Benchmark for PdZnF6 (R-3)

Lattice constant a: calculated: r2SCAN meta-GGA 4.954 Å; DFT (PBEsol) 4.977 Å | lab: 4.95 Å (powder)